Simulation summary

According to hybrid DFT (HSE06), a nanosheet of MoO₂ has a calculated band gap Eg of 1.6 eV. According to HSE06@PBE, Cs2PdI2F4 (C2/m) (+1% uniaxial strain along [010]) has a calculated band gap Eg of 1.3 eV. According to PET-MAD-S 1.6 (machine-learned potential), TlGaPAs (#160) has a Hill shear modulus of 28.58 GPa, an E_Hill of 73.69 GPa, an elastic stiffness coefficient c11 of 97.12 GPa, an elastic stiffness coefficient c12 of 36.15 GPa, an elastic stiffness coefficient c13 of 34.72 GPa and an elastic stiffness coefficient c33 of 120.8 GPa. According to DFT (LDA), K2NiF4-type Ca₂SiO₄ (#139) has a hole effective mass mh* harmonically averaged over directions of 1.118 m_e. According to MACE-MPA-0+D3(BJ) (machine-learned potential), BiNbO4 (Cmmm) (at 12 GPa) has an average volume per atom of 14 Å3/atom. Experiment gives BiNbO4 (P-1) at ambient pressure a volume of 13.55 Å³/atom (diffraction). At the DFT-PBEsol level, ZrTiCu2 (Amm2) (-0.8% biaxial strain in the (100) plane) shows a longest Zr bond length in the first coordination shell of 3.175 angstrom and an out-of-plane strain ε⊥ for the (100) orientation of 0.811 %. At the MACE-MPA-0 (machine-learned potential) level, W₂MoGeSi₅ (#8) (biaxially strained by +2% in the (100) plane) shows a ΔE vs. the undeformed cell of 18.94 meV/atom and a mean in-plane stress (negative in compression) of 10.52 GPa. According to DFT-PBE, Sr₂ZrVO₆ (#123) ((001)-plane biaxial strain: +4.5%, cell clamped out of plane) has a N(EF) of 0.293 states/eV per atom, a spin polarisation near the Fermi level of 100 %, a largest single-site spin moment (m_max) of 0.825 Bohr magnetons, a ΔE vs. the undeformed cell of 56.72 meV/atom and a mean in-plane stress (negative in compression) of 13.75 GPa. At the MS2 level, SnSi₄C₂Ge₃ (#8) ([001] axis strained uniaxially by -2%) shows a DOS within ~0.2 eV of EF of 0.039 states/eV per atom. At the PBE+U level, Ca2FeCoO5 (Cc) shows an a of 15.95 angstrom, a lattice parameter b of 5.614 angstrom, a lattice constant c of 5.366 angstrom and a β (conventional cell) of 109.6 degrees. At the r2SCAN+rVV10 level, Mg2SnSiO6 (R3) shows a calculated direct band gap of 4.467 eV. At the DFT (LDA) level, Sn₂ZnO₃ (#129) shows an average volume per atom of 16 Å3/atom. At the B3LYP level, wurtzite HgTe (remark: doubtful: the k-mesh, or the interpolation on it, may be too coarse) shows a calculated band gap Eg of 0.5 eV. Experimentally, HgTe (zincblende, F-43m) has a band gap of 0.0 eV (298 K, zero-gap, direct). At the LDA (VWN) level, Mo₃Ag (#223) shows a DOS within ~0.2 eV of EF of 0.750 states/eV per atom. At the GFN1-xTB (tight binding) level, WSSe (#8) (biaxially strained by -1.6% in the (100) plane) shows an average volume per atom of 17 Å3/atom. At the DFT (r2SCAN) level, ordered GaP₀.₅As₀.₅ (#31) (biaxially strained by -2% in the (001) plane) shows a hole effective mass mh* harmonically averaged over directions of 0.191 m_e, a ΔE vs. the undeformed cell of 7.748 meV/atom and a mean in-plane stress (negative in compression) of -2.962 GPa. At the vdW-DF-cx level, a nanosheet of ordered PbS₀.₅Se₀.₅ (+4% uniaxial strain along the shortest lattice vector) (remark: doubtful) shows an ionization potential of 4.4 eV. According to DFT (LDA), normal spinel Mg2SnO4 (Fd-3m) (at 10 GPa) has an average volume per atom of 10 Å3/atom. According to LDA (VWN), a nanosheet of GeS has a calculated band gap Eg of 1.6 eV. At the DFT-PBE level, Cs2NaBiI6 (I4/mmm) shows a calculated band gap Eg of 2.1 eV. According to DFT-PBEsol, a nanosheet of HfZrS₂Se₂ (strained +0.75% along both in-plane axes) has a CBM depth below vacuum of 5.2 eV. According to DFT-PBE, Co (#229) has a net spin moment of 1.8 μB per atom. Experimentally, it has a saturation moment per atom of 1.41 μB (bcc). At the MACE-MPA-0 (machine-learned potential) level, normal spinel MnGa₂O₄ shows a Hill shear modulus of 56.51 GPa, an E_Hill of 151.7 GPa, a Poisson's ratio (Hill) of 0.343, a longitudinal wave velocity of the polycrystalline aggregate of 6.604 km/s, an isotropic aggregate VS of 3.232 km/s and an elastic-constant Debye temperature TD of 481.2 K. According to revPBE, InGa₂Al₂As₅ (#119) has an average volume per atom of 26 Å3/atom.